When the (0001) surface plane of α-quartz-type BeF2 (film 10.4 angstroms in thickness) is calculated with r2SCAN meta-GGA, the electron affinity is 2.2 eV.

When Al_Ga^{0} (site 3 of 3) in ordered Ga1.5Al0.5O3 (No. 8) (simulation box of 30 atoms) is calculated with GGA-PBE, the theoretical widest gap near the Fermi level is 2.614 eV and the theoretical gap between filled and empty levels is 2.614 eV. Experiment gives Ga1.5Al0.5O3 (alloy, monoclinic beta, C2/m) a band gap of 5.15 eV (film, XPS energy loss onset).

We ran DFT-LDA on V_Ga^{0} (site 2 of 2) in beta-Ga2Se3 (No. 9) (simulation box of 30 atoms) and found that its net spin moment of the cell is 0.965 μB and its largest spin moment on one atom is 0.320 μB.

When the (0001) surface plane of hcp Cu (film 8.2 angstroms in thickness) is calculated with GGA-PBE (remark: doubtful: it includes the strain energy of another functional's geometry), the surface energy is 1.3 J/m2. Experimentally, Cu (Fm-3m) has a mean surface energy of 1.67 J/m² (near melting point).